With SOGGA, we obtain for CaPt2 in P63/mmc a calculated energy band gap of 0.00 eV. Calculations on the (001) surface of MgRh4Se8 in F-43m (5.2 Å film) with HSE06 hybrid DFT yield a calculated energy band gap of 0.00 eV. Calculations on a neutral Te vacancy (site 3 of 3) in Hf2Pt2Se5Te3 in Pm (24-atom cell, from the pure elements) with DFT (PBEsol) (remark: doubtful: it includes the strain energy of another functional's geometry) yield a formation energy E_f of 1.60 eV. With HSE06 hybrid DFT, we obtain for silver antimony sulfide in P2/c a calculated minimum direct band gap of 1.363 eV. In experiments on AgSbS2 (miargyrite, monoclinic, Cc), the band gap is 1.72 eV (powder, diffuse reflectance spectroscopy). With r2SCAN meta-GGA, we obtain for neutral Va_O in ScCu2O4 in I41/a (simulation box of 28 atoms) a mean density of states in a window of roughly ±0.4 eV centred on EF of 0.234 states/eV per atom, a spin polarisation near the Fermi level of 64.92 %, a total magnetic moment per cell of 4 μ_B and a largest atomic spin magnetic moment of 0.531 μ_B. Calculations on the (11-20) surface of CaZnSi in P63/mmc (8.4 Å film) with DFT-LDA yield an ionisation energy of 3.37 eV. Calculations on the (11-20) facet of Zr4CN3 in P-3m1 (8.0 Å slab) with PET-MAD-S 1.6 (machine-learned potential) yield a surface formation energy of 2.67 J m-2. Calculations on Mo4S2Se5Te in Pm with HSE06+D3(BJ) yield a calculated widest band gap in the vicinity of the Fermi level of 1.178 eV and a calculated energy gap between occupied and unoccupied states of 1.178 eV.